1. indium tantalum chloride (InTaCl8) in P2: PW91 (remark: doubtful: it includes the strain energy of another functional's geometry) formation energy -1.3 eV per atom
2. In2GeSiO7 in C2/m, C2/m order with 100% unlike pairs: r2SCAN formation energy -2.2 eV per atom
3. cadmium manganese zinc sulfide (CdMnZnS3) in Imm2: PET-OMat-S (machine-learned potential) (remark: not the ground state; without LO-TO splitting) highest zone-center phonon 302 cm⁻¹
4. monoclinic wolframite scandium niobate, ε_biax = +2% in the (001) plane: HSEsol theoretical smallest direct gap 5.001 eV; vs measured: unstrained ScNbO4 (monoclinic wolframite-type, P2/c): band gap = 4.8 eV (powder, UV-vis diffuse reflectance)
5. ordered Si0.5Ge2.5N4 in Pm, ε_biax = -0.75% in the (010) plane: r2SCAN longest distance from Si to its first shell of neighbours 1.777 Å, strain normal to the (010) plane 0.335 %
6. AuSb2 (gold diantimonide) in Fm-3m: BLYP theoretical band gap 0.0 eV; vs measured: AuSb2 (Pa-3): band gap = 0 eV (a metal, no gap)
7. gallium aluminum nitride (Ga5AlN6) in R3: r2SCAN elastic constant C13 96.37 GPa, elastic constant C33 403.3 GPa, elastic constant C44 100.8 GPa, Poisson's ratio (Hill average) 0.255, Vickers hardness (empirical estimate) 17.66 GPa, longitudinal speed of sound in a polycrystal 7.914 km/s
8. barium lead tungsten oxide (Ba2PbWO6) in I4/m, keeping the Ba2CaWO6 lattice: PBEsol electron effective mass 0.61 electron masses
9. bismuth niobium selenide (BiNbSe4) in P-4m2: PBEsol formation energy -0.3 eV per atom
10. orthorhombic lithium magnesium nitride, ε_biax = -1.5% in the (100) plane: PBEsol energy relative to the unstrained cell 3.608 meV/atom, mean in-plane stress, positive in tension -3.549 GPa
11. niobium vanadium oxide (NbV3O8) in C2/m: PBE magnetic moment 0.3 μB per atom
12. hafnium tungsten oxide (HfWO5) in Pmn21, uniaxial strain ∥ [100]: -3.6%: PET-OMat-S (machine-learned potential) energy relative to the unstrained cell 15.89 meV/atom, uniaxial stress, positive in tension -9.637 GPa
13. lanthanum yttrium silicide (La2Y2Si3) in P-6m2: PET-OMAD-S (machine-learned potential) volume 30 Å³ per atom
14. FeCl3 (ferric chloride), nanosheet: LDA+U (remark: doubtful) hole mass (harmonic mean over directions) 1.735 m_e
15. Ge5Sn in P2/m: GFN1-xTB (tight binding) volume 25 Å³ per atom
16. cobalt nickel silicide (CoNiSi4) in R-3m, uniaxial strain ∥ [0001]: +1.5%: PBEsol lattice constant a 3.756 Å, lattice constant c 18.76 Å, density 4.999 g/cm³, mean distance to the nearest neighbour 2.299 Å, shortest distance from Ni to its first shell of neighbours 2.323 Å, longest distance from Ni to its first shell of neighbours 2.367 Å
17. GeC5 in P3m1: PBEsol lowest optical phonon at the zone centre (negative if imaginary) 225.6 cm⁻¹, mean electronic relative permittivity 7.368, long-wavelength refractive index (mean over directions) 2.715, birefringence (extraordinary less ordinary index) 0.025
18. WMo3Se8 in P-6m2, +1% uniaxial strain along [1-100]: rev-vdW-DF2 volume 21 Å³ per atom
19. calcium phosphide (Ca2P) in R-3m, -1.5% biaxial strain in (0001), no Poisson relaxation: LDA theoretical band gap 0.0 eV
20. AgOsCa2O6 in Fm-3m: PBE (remark: doubtful) mean distance from the Ag site to its 6 nearest neighbours 2.204 Å
21. Si2GeO6 in C222, ε_biax = +2% in the (100) plane: PBEsol (remark: doubtful) hole mass (harmonic mean over directions) 2.669 m_e
22. magnesium zinc oxide (MgZn2O3) in P3m1, ε_biax = -1.5% in the (0001) plane: PBE strain normal to the (0001) plane 1.420 %
23. ordered Hf0.5Zr0.5Se2, nanosheet, uniaxial strain εyy = -2.4%, y in-plane and ⊥ shortest lattice vector: HSEsol ionization energy 5.8 eV
24. beta′-AgZn: PBE elastic constant C44 56.03 GPa, Poisson's ratio (Hill average) 0.395; vs measured: C44 = 54.8 GPa (ultrasonic pulse-echo data of Matsuo 1980)